Simulation summary

La₄Sn₂O (I4/mmm)
functional: r2SCAN
bulk modulus: 62 GPa

thortveitite-type Sc₂Ge₂O₇
functional: r²SCAN+rVV10
density: 4.24 g/cm³
energy above competing phases: 37 meV/atom
cohesive energy: 6.13 eV/atom

low-temperature orthorhombic La₂CuO₄
functional: r²SCAN+U
density: 7.03 g/cm³
energy above competing phases: 22 meV/atom
experiment: density = 7.03 g/cm³ (single crystal, annealed in N2)

Mg₄VO₅ (C2/m), temperature: 300, mass of: V, mass: 24.3
functional: Boltzmann equation in r²SCAN+U, with V's mass set to 24.3
remark: without scattering by spins
lattice thermal conductivity along b at 300 K by the Boltzmann equation in r2SCAN+U, with one element's mass changed: 39.65 W/(m K)
lattice thermal conductivity along c at 300 K by the Boltzmann equation in r2SCAN+U, with one element's mass changed: 32.13 W/(m K)

SrMgCl₄ (P2/c), temperature: 300
functional: Boltzmann equation in r²SCAN
mean lattice thermal conductivity in r2SCAN at 300 K: 0.90 W/(m K)
lattice thermal conductivity in its worst direction at 300 K by the Boltzmann equation in r2SCAN: 0.78 W/(m K)
ratio of the best direction's lattice thermal conductivity to the worst's at 300 K by the Boltzmann equation in r2SCAN: 1.42
mean width of the phonons, as a share of their frequency, at 300 K by the Boltzmann equation in r2SCAN: 6.70 %
share of the lattice thermal conductivity that is tunnelling between modes at 300 K by the Boltzmann equation in r2SCAN: 32.00 %

Tb₃MgCd₂ (Cmmm)
functional: r2SCAN
remark: 4f moments left out
net magnetic moment: 0.00 μB per atom

Pd₈Ge₂Si (C2/m)
functional: phonons alone in r²SCAN, at 300 K
mean free path of electrons at 300 K in r2SCAN: 7.8 nm

NbS (P6̄m2), pH: 7
functional: a Pourbaix diagram (r²SCAN, with tabulated energies of ions and oxides)
driving force to decompose in water at pH 7 and 1.23 V: 6.90 eV per atom
share of its atoms other than O and H that dissolve or leave as gas at pH 7 and 1.23 V: 50 %
volume of the solids with oxygen that it turns into at pH 7 and 1.23 V, over its own: 1.4